DFT results

formula	symmetry	system	method	remark	result	experiment
ordered Mg0.5Zn0.5Se	R3m	(11-20) facet, film thickness 6.1 Å	PBEsol+D3(BJ)	-	electron affinity (EA) 3.55 eV	-
CoCu	R-3m	-	DFT (LDA)	doubtful: it includes the strain energy of another functional's geometry	enthalpy of formation 0.16 eV/atom	-
In2Ga2As3Sb	Pm	-	PET-MAD-S 1.6 (machine-learned potential)	-	Debye temperature (elastic) 253.7 K	-
IrV	-	slab cut parallel to the (110) plane, thickness ~8 Å, Al replacing the outermost Ir atoms	DFT-PBE	-	electronic DOS in a window of about ±0.2 eV centered on the Fermi energy 1.028 states/eV per atom	-
GdPtBi	F-43m	-	PW91+U	-	largest single-site spin moment (m_max) 6.892 Bohr magnetons	ordered moment = 7.6 μB (half-Heusler (MgAgAs type), for Gd, 0 K, neutron powder diffraction)
zinc-blende aluminum arsenide	F-43m	(110) facet, film thickness 10.1 Å	hybrid DFT (HSE06)	-	electron affinity (EA) 4.35 eV	AlAs (F-43m): electron affinity = 3.5 eV (300 K)
AlInGa2O6	R3	-	DFT-PBE	-	enthalpy of formation -2.02 eV/atom	-
Na4CuPdF8	P-1	-	DFT-PBEsol	-	largest single-site spin moment (m_max) 0.695 Bohr magnetons	-
In4Ga2As2PSb3	C2	-	DFT (LDA)	-	volume 28.0 Å3/atom	-
SnSi5C4Ge2	P3m1	Ga substitutional on Si (site 3 of 5), with 5% gallium	r2SCAN+D3(BJ)-ATM	-	electronic DOS in a window of about ±0.4 eV centered on the Fermi energy 0.088 states/eV per atom	-
anti-PbCl2-type cesium selenide	-	neutral H at an interstitial site, 24 atoms per supercell	DFT-PBEsol	-	net spin magnetization integrated over the cell 1 Bohr magnetons; largest single-site spin moment (m_max) 0.185 Bohr magnetons	-
B2NP	R3m	(11-20) facet, film thickness 5.8 Å	DFT-PBEsol	-	calculated E_g 1.10 eV	-